PBEsol gives CaSnO3 (P4/mbm) a calculated E$_{g}$ (direct) of 2.368 eV.

v2-sregTM predicts that ZrPt3S8 (P-3m1) (on the lattice of TiPt3S8) has a calculated E$_{g}$ (direct) of 0.984 eV.

DD-RSH-CAM gives Sc2S2Se (Immm) (+3% shear strain between [001] and [100]) a calculated E$_{g}$ (direct) of 2.836 eV.

PBEsol0 predicts that rhombohedral InGaMgO$_{4}$ (indium gallium magnesium oxide) (No. 160) (+1.6% biaxial strain in the (0001) plane) has a calculated E$_{g}$ (direct) of 4.333 eV.

DSH gives orthorhombic AlOBr (No. 59) a calculated E$_{g}$ (direct) of 7.083 eV.

GLLB-SC gives tetragonal Pb$_{4}$MgSSe$_{4}$ (No. 87) (at 1.5 GPa) a calculated E$_{g}$ (direct) of 1.739 eV.

PBEsol predicts that tetragonal MnNa$_{2}$SiSe$_{4}$ (No. 81) has a calculated E$_{g}$ (direct) of 1.118 eV.

B1WC gives Cs3NaTe4 (Immm) (+1.6% uniaxial strain along [001]) a calculated E$_{g}$ (direct) of 1.672 eV.

LAK gives GaSiO3 (P-31m) (+2.25% shear strain between [1-100] and [0001]) (remark: doubtful: the cell may not be fully relaxed) a calculated E$_{g}$ (direct) of 4.587 eV.

revM06 predicts that cubic LaAlS$_{3}$ (lanthanum aluminum sulfide) (No. 221) has a calculated E$_{g}$ (direct) of 2.749 eV.

evGW0@r2SCAN gives tetragonal ZrGeO$_{4}$ (No. 119) a calculated E$_{g}$ (direct) of 5.998 eV.

evGW0@r2SCAN gives triclinic C$_{10}$H$_{10}$O$_{4}$Te$_{2}$ (No. 2) a calculated E$_{g}$ (direct) of 5.211 eV.

HSE06@PBE predicts that Al8PAs3Sb4 (C2) has a calculated E$_{g}$ (direct) of 1.811 eV.

HSE06 gives tetragonal Mg$_{4}$KPAs$_{2}$ (No. 123) (at 1 GPa) a calculated E$_{g}$ (direct) of 1.885 eV and a harmonic mean of the directional hole effective masses of 0.588 m0.

r2SCAN predicts that orthorhombic ZnSiN$_{2}$ (No. 33) has a calculated E$_{g}$ (direct) of 4.193 eV.

HSE06 predicts that Be3Zn4S5Se2 (R3m) has a calculated E$_{g}$ (direct) of 3.799 eV.

GW (G0W0@PBE) predicts that trigonal SnZrS$_{2}$Se$_{2}$ (No. 156) (+2.4% biaxial strain in the (0001) plane) has a calculated E$_{g}$ (direct) of 1.922 eV.

AM05 gives monoclinic NaCN (No. 9) (at 0.5 GPa) a calculated E$_{g}$ (direct) of 4.845 eV.

HSE06+D3(BJ) predicts that triclinic C$_{2}$H$_{7}$N$_{3}$S$_{2}$ (No. 2) (at 1 GPa) has a calculated E$_{g}$ (direct) of 2.465 eV.

PBEsol+D3(BJ) predicts that trigonal Al$_{2}$Ga$_{2}$PAs$_{3}$ (No. 156) has a calculated E$_{g}$ (direct) of 1.068 eV.

LDA gives Mg2Ga2S5 (P-3m1) (-2% biaxial strain in the (0001) plane) a calculated E$_{g}$ (direct) of 1.339 eV.

HSE06 predicts that PbF2 (P4/nmm) has a calculated E$_{g}$ (direct) of 5.416 eV. As measured, PbF2 (cubic, Fm-3m) has a band gap of 5.0 eV.

HSE06 predicts that monoclinic Rb$_{2}$PbCd$_{2}$Se$_{4}$ (rubidium lead cadmium selenide) (No. 12) (at 6 GPa) has a calculated E$_{g}$ (direct) of 2.566 eV and a median optical transition energy of 5.462 eV.

PBEsol predicts that orthorhombic Li$_{6}$TaBiO$_{8}$ (lithium tantalum bismuth oxide) (No. 42) has a calculated E$_{g}$ (direct) of 2.060 eV.

vdW-DF-cx gives tetragonal OF$_{2}$ (No. 136) a calculated E$_{g}$ (direct) of 0.573 eV.

r2SCAN predicts that Pb3Sn2Se5 (I4/mmm) (+0.5% biaxial strain in the (001) plane) (remark: doubtful: the gap is so narrow that the bands may be crossed or inverted) has a calculated E$_{g}$ (direct) of 0.086 eV.

HSE06 predicts that tetragonal Mg$_{2}$SnS$_{4}$ (magnesium tin sulfide) (No. 121) (+3.6% biaxial strain in the (100) plane, other dimensions held) has a calculated E$_{g}$ (direct) of 3.564 eV, an E(ε) − E(0) of 13.30 meV/atom and an avg. in-plane stress (+ = tension) of 2.271 GPa. Experimentally, unstrained Mg2SnS4 (orthorhombic, Pnma) has a band gap of 2.05 eV (approximate).

sX-LDA predicts that monoclinic C$_{2}$I$_{4}$O$_{2}$Pt$_{2}$ (No. 15) (+1.6% biaxial strain in the (010) plane, other dimensions held) has a calculated E$_{g}$ (direct) of 2.149 eV.

HSE06 predicts that trigonal ZnCd$_{5}$S$_{4}$Te$_{2}$ (No. 156) has a calculated E$_{g}$ (direct) of 0.758 eV and a harmonic mean of the directional hole effective masses of 0.328 m0.

HSE06+D3(BJ) predicts that trigonal Sn$_{3}$TiSSe$_{7}$ (No. 156) (at 1 GPa) has a calculated E$_{g}$ (direct) of 0.962 eV.

rVV10 gives monoclinic C$_{28}$H$_{18}$N$_{2}$O$_{2}$ (No. 14) a calculated E$_{g}$ (direct) of 0.441 eV. Measurements on C28H18N2O2 (P21/c) find an optical gap of 1.7 eV (film, UV-vis absorption edge).

evGW0@r2SCAN gives CaGe4O9 (C2) (-0.5% biaxial strain in the (010) plane) a calculated E$_{g}$ (direct) of 6.080 eV.